Computed values

We ran GGA-PBEsol on Ga$_2$AlN$_3$ in I$\bar{4}$m2, no. 119 and found that its elastic Debye temperature is 682.3 K. When NbOS in Pmn2$_1$, no. 31 is calculated with GGA-PBEsol, the energy of formation is -1.70 eV/atom. When HfWTi$_2$O$_8$ in C222, no. 21 is calculated with r2SCAN meta-GGA, the net moment is 0.17 μB/atom. When Ge$_2$SiN$_4$ in I$\bar{4}$2d, no. 122 (-1.5% uniaxial strain along [100]) is calculated with HSE06@PBE, the calculated smallest direct gap is 3.960 eV. When B2 CoGa in Pm-3m (-4.5% biaxial strain in the (001) plane, other dimensions held) is calculated with GGA-PBEsol, the density of states within about 0.2 eV of the Fermi level is 0.490 states/eV per atom, the mean Fermi velocity is 3.347 10⁵ m/s, the energy relative to the unstrained cell is 70.19 meV/atom and the mean in-plane stress, positive in tension is -23.99 GPa. When SrC$_2$-II in C2/c, no. 15 is calculated with GGA-PBEsol, the volume is 18.6 Å³/atom. In experiments on SrC2 (C2/c), the volume is 19.25 Å³/atom (diffraction). When ordered TiIn$_{0.25}$Al$_{0.75}$ in Cmmm, no. 65 is calculated with optB88-vdW, the density of states within about 0.2 eV of the Fermi level is 0.871 states/eV per atom. We ran PBE0 on Sr$_2$SnMnO$_6$ in P$\bar{3}$m1, no. 164 (remark: not the ground state) and found that its net moment is 0.30 μB/atom. We ran SevenNet-0 (machine-learned potential) on Sr$_2$MnO$_3$ in Immm, no. 71 (remark: without LO-TO splitting) and found that its top optical phonon is 436 cm-1. When Al2TaNbS8 in C2 (-3% biaxial strain in the (001) plane) is calculated with GGA-PBEsol, the volume is 23.7 Å³/atom. We ran GGA-PBE on HfZrMoN$_3$ in P3m1, no. 156 and found that its energy of formation is -1.15 eV/atom. When YReRh$_2$Si$_2$ in Cmmm, no. 65 is calculated with GGA-PBE, the density is 9.041 g/cm³, the mean distance to the nearest neighbour is 2.556 Å, the lattice constant a is 5.500 Å, the lattice constant b is 9.884 Å, the lattice constant c is 3.629 Å and the mean distance from the Rh site to its 8 nearest neighbours is 2.599 Å.